CoBaO₂ (P3₁21, No. 152) by vdW-DF2 → total magnetic moment per atom 0.75 μ_B/atom
MnNbP2 (P-3m1) by r2SCAN meta-GGA → total magnetic moment per atom 0.62 μ_B/atom
TiScO3 (R3c) by DFT (PBEsol) → total magnetic moment per atom 0.18 μ_B/atom
TiNiKF₇ (Cmcm, No. 63) by PBE+U → total magnetic moment per atom 0.20 μ_B/atom
NiFeLi₂O₄ (I-4m2, No. 119), +1.6% biaxial strain in the (110) plane by DFT (PBEsol) → total magnetic moment per atom 0.45 μ_B/atom
hcp terbium metal (P6₃/mmc, No. 194) by DFT-LDA → total magnetic moment per atom 5.89 μ_B/atom; vs experiment: saturation moment per atom 9.3 μB (hcp)
CuMn₃As₂ (P4mm, No. 99), +1.2% uniaxial strain along [110] by DFT (PBEsol) → total magnetic moment per atom 1.11 μ_B/atom
SnFe₆As (P-6m2, No. 187), -3% biaxial strain in the (0001) plane, other dimensions held by DFT (PBE) → total magnetic moment per atom 1.70 μ_B/atom
ferrous sulfide (F-43m, No. 216) by PW91 → total magnetic moment per atom 0.26 μ_B/atom
NiCoNa₂O₄ (Pc, No. 7) by PBE+U → total magnetic moment per atom 0.88 μ_B/atom
Ti₆FeLi₅O₁₆ (Pm, No. 6) by PBE+U → total magnetic moment per atom 0.18 μ_B/atom
ZnMn₃N (Pm-3m, No. 221), -1% biaxial strain in the (001) plane by DFT (PBE) → total magnetic moment per atom 0.75 μ_B/atom
ordered Sr₀.₂₅Ca₀.₇₅CrO₃ (Pm, No. 6) by PBE+U → total magnetic moment per atom 0.00 μ_B/atom
PtTiSe₂Te₂ (P-3m1, No. 164), at 1 GPa by r²SCAN+rVV10 → total magnetic moment per atom 0.05 μ_B/atom
MnRh2Ge (Fm-3m), on the lattice of MnCo2Ge by AM05 → total magnetic moment per atom 1.10 μ_B/atom; vs experiment: unstrained MnRh2Ge (L21, Fm-3m): saturation moment per atom 1.07 μB (spontaneous magnetisation at 4.2 or 5 K)
Cd2Fe2O5 (Cc) by r2SCAN meta-GGA → total magnetic moment per atom 0.00 μ_B/atom
NiMnF₄ (Cmmm, No. 65) by revPBE → total magnetic moment per atom 0.50 μ_B/atom
Mn₂IrBa₃O₉ (R3m, No. 160) by rSCAN → total magnetic moment per atom 0.07 μ_B/atom
NiCoRu₂ (P2/m, No. 10) by AM05 → total magnetic moment per atom 0.61 μ_B/atom
Ni₃PtCo₃Fe (P4mm, No. 99) by PW91 → total magnetic moment per atom 1.27 μ_B/atom
iron monoboride (Pnma, No. 62), -1.5% uniaxial strain along [100] by DFT (PBE) → total magnetic moment per atom 0.55 μ_B/atom; vs experiment: FeB (Pnma): net moment 0.55 μB/atom (from magnetic isotherms, on a polycrystal)
orthorhombic lithium copper vanadate by PBE+U → total magnetic moment per atom 0.14 μ_B/atom; vs experiment: saturation moment per atom 0.1643 μB (single crystal, in a saturating field, along c, 1.3 K, pulsed-field magnetisation)
MnBi2Te4, sheet, +6% biaxial strain in its plane by rSCAN → total magnetic moment per atom 0.71 μ_B/atom
Ni₂Mn₂Nb₉Ge (I4/mcm, No. 140) by DFT (PBE) → total magnetic moment per atom 0.28 μ_B/atom